Calculated properties

Formula  Symmetry  System  Method  Calculated smallest direct gap [eV]  expt.
Ga<sub>2</sub>Al<sub>2</sub>SbAs<sub>3</sub>  Cm  (010) biaxial strain, ε = +2.25%  GLLB-SC  0.568  -
Ba<sub>2</sub>SrTi<sub>3</sub>O<sub>9</sub>  Amm2  -1.5% uniaxial strain parallel to [100]  PBE  2.826  -
K<sub>2</sub>MgHfO<sub>4</sub>  C2/m  -1% uniaxial strain parallel to [001]  PBE0@PBE  6.368  -
cubic SrTiO3  Pm-3m  -  AM05  2.186  smallest direct gap = 3.75 eV (perovskite, ellipsometry)